Calculated properties

Rh₃Sn₂Ge (P6̄2m)
functional: DFT (r2SCAN)
volume: 18.7 Å³/atom

Ca₃TeBr₄ (P3̄m1)
functional: r2SCAN+D3
volume: 32.3 Å³/atom

CdInGaTe4 (I-4)
functional: r2SCAN+rVV10
volume: 34.0 Å³/atom

Na₂LiAlF₆ (I4₁22)
functional: r2SCAN+rVV10
volume: 11.4 Å³/atom
experiment: Na2LiAlF6 (P21/c): volume = 10.65 Å³/atom (diffraction)